r²SCAN run on UPt (Cmcm) finished: E_f = -0.8 eV per atom
r²SCAN run on η2-AlCu finished: E_f = -0.2 eV per atom; vs measured: formation enthalpy = -0.207 eV/atom (η2)
r²SCAN+U run on CsFeCrF7 (P21) finished: E_f = -2.9 eV per atom
PBE run on NiCoMnSb (F4̄3m) finished: E_f = 0.0 eV per atom
r²SCAN+rVV10 run on scheelite HoLiF₄ finished: E_f = -4.1 eV per atom
r²SCAN run on InMg₃B (Pm3̄m) finished: E_f = 0.1 eV per atom
r²SCAN+rVV10 run on K2BaAs2 (P42/mnm) finished: E_f = -0.8 eV per atom
r²SCAN run on Bi₄Pb₂Sb₂Te₁₁ (R3m) finished: E_f = -0.3 eV per atom
r²SCAN run on LaYMg4Si4 (P4/mmm), no spin finished: E_f = -0.5 eV per atom
r²SCAN run on SnMnZr (P4/nmm) finished: E_f = -0.4 eV per atom
PBE run on Cr₂AsO₆ (P4₂/mnm) finished: E_f = -1.6 eV per atom
r²SCAN run on Tl4SnS4 (P-421c) finished: E_f = -0.5 eV per atom
r²SCAN run on Ru3Al2B2 (Cmmm) finished: E_f = -0.5 eV per atom
r²SCAN run on Bi₂Tl (P6₃/mmc) finished: E_f = 0.1 eV per atom
PBE run on CaSrTe₂ (Pnma) finished: E_f = -1.7 eV per atom
r²SCAN+U run on V₂Mn₂Cs₂O₉ (R3̄m) finished: E_f = -2.2 eV per atom
r²SCAN run on TlSbS₂ (P2₁/c) finished: E_f = -0.4 eV per atom
r²SCAN run on CuAg₃S₂ (I4₁/a) finished: E_f = -0.1 eV per atom
r²SCAN+rVV10 run on NiGa (P213) finished: E_f = -0.4 eV per atom; vs measured: NiGa (Pm-3m): formation enthalpy = -89.81 kJ/mol (powder, 298 K, direct synthesis calorimetry)
r²SCAN run on Au₄Ho₃Sb₄ (P4̄3m) finished: E_f = -0.8 eV per atom
r²SCAN+U run on TiCr₂Na₂O₆ (Cm) finished: E_f = -2.5 eV per atom
r²SCAN run on SnNi₄Ge₂Si (Pm) finished: E_f = -0.2 eV per atom
PBE run on ZrVSi (Pnma) finished: E_f = -0.7 eV per atom
r²SCAN+U+rVV10 run on TaMnBr₆ (Pnnm) finished: E_f = -1.1 eV per atom
r²SCAN run on Th₂SbTe (Fm3̄m) finished: E_f = -1.1 eV per atom
r²SCAN run on LiAlSiO4 (C2221) finished: E_f = -3.0 eV per atom; vs measured: LiAlSiO4 (eucryptite): formation enthalpy = -2123.3 kJ/mol (298.15 K)
HSE06 run on AlGaCu₂S₄ (I4̄) finished: E_f = -0.9 eV per atom
rev-vdW-DF2 run on PtTlO₃ (C2/m) finished: E_f = -0.7 eV per atom
r²SCAN run on BiSbS₂Cl₂ (Pmc2₁) finished: E_f = -0.7 eV per atom
r²SCAN run on ZnSb₆O₁₃ (R3) finished: E_f = -1.5 eV per atom
r²SCAN run on SrCrSi2O6 (C2/c) finished: E_f = -2.9 eV per atom
r²SCAN+U run on AlFe₄CoO₈ (R3m) finished: E_f = -1.9 eV per atom